At the r²SCAN level, Ba2Au2Zn [#12] (-1.6% biaxial strain in the (001) plane) shows an electronic density of states near the Fermi level (within about 0.2 eV) of 0.621 states/eV per atom, an elastic strain energy of 1.709 meV/atom and a mean in-plane stress σ_∥ (positive = tensile) of -0.599 GPa.

According to HSE12s, LaCuO3 [#221] (at 8 GPa) has a V/N of 10.7 Å³/atom. Experimentally, LaCuO3 (P4/mmm) at ambient pressure has a volume of 11.59 Å³/atom (diffraction).